Computed values

compound & symmetry & case & theory & calculated band gap [eV] & expt. \\
\hline
A15 Mo3Al & Pm-3n & +2% uniaxial strain along [111] & r2SCAN+rVV10 & 0.00 & unstrained Mo3Al (A15, Pm-3n): band gap = 0 eV (a metal, no gap) \\
Al5 Co4 Hf1 & P4/mmm & - & OFR2 & 0.00 & - \\
W3Mo2N5 & Cm & - & r2SCAN meta-GGA & 0.00 & - \\
scheelite-type LuVO4 & I41/a & - & HSE06 hybrid DFT & 4.14 & LuVO4 (I41/amd): band gap = 3.79 eV (normal-incidence reflectance maximum) \\
C$_{18}$H$_{10}$Cl$_{2}$O$_{2}$S$_{2}$ & P$\bar{1}$ & at a pressure of 4.5 GPa & DD-r2SCANH & 2.41 & C18H10Cl2O2S2 (P-1) at ambient pressure: optical gap = 2.08 eV (295 K, optical spectroscopy) \\
S2 Zr1 & - & sheet, in the unit cell of SnS$_{2}$ & DFT (PBEsol) & 1.06 & - \\
V2Sn3S3Se7 & P3m1 & - & rev-vdW-DF2 & 0.00 & - \\
P2O3 & Cmc21 & - & WC & 3.70 & - \\
C1 Hf2 Se1 & P6$_{3}$/mmc & - & rSCAN & 0.00 & - \\
Ba2 Br1 Li1 O6 & Fm$\bar{3}$m & - & PBE0 & 2.99 & - \\
Pd1 Rh4 Sc5 & P4/mmm & in the unit cell of Sc$_{5}$Co$_{4}$Pd & DFT (PBEsol) & 0.00 & - \\
C3 Cs1 Mn1 N3 & Fm$\bar{3}$m & under uniaxial strain of -2.25% in the [111] direction & r2SCAN meta-GGA & 0.00 & - \\
Al1 As1 Ga1 N1 & Pmm2 & - & HSE06 hybrid DFT & 0.00 & - \\
In3 Pd4 Sn3 & P3m1 & - & r2SCAN meta-GGA & 0.00 & - \\
p-chloranil (C$_{6}$Cl$_{4}$O$_{2}$) & - & (001) biaxial strain, ε = -0.75% & GW (G₀W₀@r2SCAN) & 4.15 & - \\
Ag2 O4 Pb1 Sn1 & P$\bar{6}$m2 & - & AM05 & 0.20 & - \\